DFT results

crystal	space group	system	functional	calculated band gap [eV]	observed
delafossite AgAlO2	R-3m	-	DFT (r2SCAN)	1.86	band gap = 3.2 eV (3-layer polytype, powder, diffuse reflectance)
PtSrO3	R-3, rhombohedral	(11-20) slab, 11.1 Å thin film	DFT (PBEsol)	0.56	-